Q: What does HSE06 give for a neutral Fe interstitial in SiO2 in P1 (48-atom cell)?
A: The calculated maximum gap around the Fermi energy is 2.258 eV, the calculated energy gap between occupied and unoccupied states is 2.001 eV, the total spin magnetic moment of the cell is 4 μB and the largest atomic spin magnetic moment is 3.553 μB.
Experiment gives undoped SiO2 (amorphous, fused silica) a band gap of 8.9 eV.

Q: What does HSE06 give for the point defect Va_Sn^0 in a sheet of Sn2PtS6 (27 atoms per supercell)?
A: The calculated maximum gap around the Fermi energy is 1.817 eV and the calculated energy gap between occupied and unoccupied states is 1.817 eV.

Q: What does HSE06 give for YCrO4F in C2/m?
A: The calculated maximum gap around the Fermi energy is 3.927 eV and the calculated energy gap between occupied and unoccupied states is 3.927 eV.

Task: estimate the HSE06+D3(BJ) result for Sb2SeTe2 in P-1.
Answer: calculated maximum gap around the Fermi energy 0.218 eV and calculated energy gap between occupied and unoccupied states 0.218 eV
As measured, Sb2SeTe2 (R-3m) has a band gap of 0.34 eV (296 K, optical transmission).

Q: What does HSE06 give for Zn23CdS4Se20 in R3?
A: The calculated maximum gap around the Fermi energy is 2.424 eV and the calculated energy gap between occupied and unoccupied states is 2.424 eV.

Q: What does HSE06 give for the point defect Va_Te^0 (site 6 of 8) in Sn2BiSb3Te8 in Cm (42 atoms per supercell)?
A: The calculated maximum gap around the Fermi energy is 0.271 eV and the calculated energy gap between occupied and unoccupied states is 0.271 eV.

Task: estimate the HSE06 result for a neutral H interstitial in In5AsSb4 in Cm (30-atom cell).
Answer: calculated maximum gap around the Fermi energy 0.227 eV and calculated energy gap between occupied and unoccupied states 0.000 eV

Q: What does EV93 give for a neutral Ir interstitial in IrAsTe in P21/c (24-atom cell)?
A: The calculated maximum gap around the Fermi energy is 0.217 eV and the calculated energy gap between occupied and unoccupied states is 0.000 eV.

Task: estimate the B1WC result for Sb substituting for Bi in Sr2ZnPBi in P-1 (1 in 6) (remark: doubtful: the step to a band edge, which was taken from another method's bands, may not hold here).
Answer: calculated maximum gap around the Fermi energy 0.817 eV and calculated energy gap between occupied and unoccupied states 0.817 eV

Q: What does r²SCAN+D3(BJ)-ATM give for the point defect W_Si in tribarium silicate in I4/mcm (substituted fraction x = 1/4)?
A: The calculated maximum gap around the Fermi energy is 1.552 eV and the calculated energy gap between occupied and unoccupied states is 1.552 eV.

Q: What does PBEsol give for rubidium hexafluorobismuthate in R-3 (remark: doubtful)?
A: The calculated maximum gap around the Fermi energy is 5.026 eV.

Task: estimate the HSE06 result for CaMg5Se6 in C2/m.
Answer: calculated maximum gap around the Fermi energy 3.034 eV and calculated energy gap between occupied and unoccupied states 3.034 eV